Q: What does rigid-ion Morse (force field) give for SnGeSi2O8 [P1]?
A: The V/N is 17 Å³/atom.

Task: estimate the DFT-LDA result for a (110) slab of LiSc2Pt [Fm-3m] (t_film = 9.2 Å).
Answer: calculated bandgap energy 0.0 eV

Task: estimate the DFT (PBEsol) result for Au at the Mg position (Au_Mg) in zincblende MgSe (1 of 27 replaced).
Answer: energy of substitution 3.7 eV

Q: What does DFT (PBE) give for Sc2AlInN4 [Pmm2] (remark: doubtful)?
A: The hole effective mass (harmonic mean over directions) is 0.579 m_e.

Task: estimate the DFT (PBE) result for a film, in (110) orientation, of InSb (~9 Å thick, outermost Sb replaced by As).
Answer: calculated bandgap energy 0.6 eV

Task: estimate the TPSS result for the (11-20) surface of AlBN2 [P3m1] (8.6 Å film).
Answer: VBM depth below vacuum 5.1 eV

Q: What does PBE+D3(BJ) give for a sheet of WMoS4 [C2/m] (3 layers)?
A: The electron affinity is 4.2 eV.

Task: estimate the PET-MAD-S 1.6 (machine-learned potential) result for a (0001) slab of beta-Sn3N4 (t_film = 5.2 Å).
Answer: E_surf 1.7 J m⁻²

Q: What does HSE06@PBE give for the (10-10) surface of MgZn5O6 [P31m] (9.9 Å film)?
A: The calculated lowest direct bandgap is 3.227 eV.

Task: estimate the DFT (PBEsol) result for ZrTi3O8 [I-42m].
Answer: hole effective mass (harmonic mean over directions) 1.393 m_e

Task: estimate the DFT (PBEsol) result for a (100) slab of GeSiO4 [P2_1] (t_film = 4.3 Å).
Answer: electron affinity 4.1 eV

Task: estimate the WC result for La substituting for Sr (4-fold site) in Sr5Si2Se [P4/mmm] (20% La).
Answer: DOS near EF (about ±0.4 eV) 0.682 states/eV per atom

Q: What does DFT (PBEsol) give for a (001) slab of WGeSi [Cmcm] (t_film = 6.9 Å)?
A: The E_surf is 2.2 J m⁻².

Q: What does DFT-LDA give for a (10-10) slab of ZrN [P6_3/mmc] (t_film = 10.9 Å)?
A: The E_surf is 2.6 J m⁻².

Q: What does r²SCAN+rVV10 give for InGaTe2 [P-6m2] (remark: doubtful: it includes the strain energy of another functional's geometry)?
A: The formation energy is -0.4 eV atom⁻¹.

Task: estimate the DFT-LDA result for neutral antisite Ni on the Co sublattice (Ni_Co) (site 1 of 2) in Co3NiSi8 [Cmmm] (24-atom host supercell).
Answer: DOS near EF (about ±0.4 eV) 0.216 states/eV per atom

Task: estimate the r2SCAN meta-GGA result for a (010) slab of Bi2Sb2STe5 [Cm] (t_film = 8.5 Å) (remark: doubtful: it includes the strain energy of another functional's geometry).
Answer: E_surf 0.2 J m⁻²

Q: What does WC give for an isolated sheet of CdMnBr3Cl?
A: The total magnetic moment per atom is 0.8 Bohr magnetons per atom.

Task: estimate the DFT (PBEsol) result for the (110) surface of SrB6 [Pm-3m] (8.8 Å film).
Answer: average nearest-neighbor distance ⟨dNN⟩ 1.867 Å, vertical distance between the film's topmost and bottommost nuclei 7.597 Å and minimum distance between any two atoms 1.626 Å

Task: estimate the DFT (PBE) result for neutral interstitial Nb (Nb_i) in ilmenite-type LiNbO3 (40-atom host supercell).
Answer: largest host-atom relaxation distance 0.533 Å

Task: estimate the DFT (PBE) result for MgB2 [Cmmm].
Answer: V/N 10 Å³/atom
Experimentally, MgB2 (P6/mmm) has a volume of 9.68 Å³/atom (diffraction).

Q: What does r²SCAN+D3(BJ) give for In at the Sn position (In_Sn) in SnF4 [I4/mmm] (1 of 5 replaced) (remark: doubtful)?
A: The cell length c is 7.915 Å.

Q: What does rev-vdW-DF2 give for an isolated sheet of yellow TlI (3L)?
A: The average nearest-neighbor distance ⟨dNN⟩ is 3.313 Å, the vertical distance between the top and bottom atoms is 16.52 Å and the average layer spacing d_avg is 6.459 Å.

Task: estimate the DFT (PBE) result for the (010) surface of MoGeSi [P21/m] (6.8 Å film).
Answer: E_surf 1.9 J m⁻²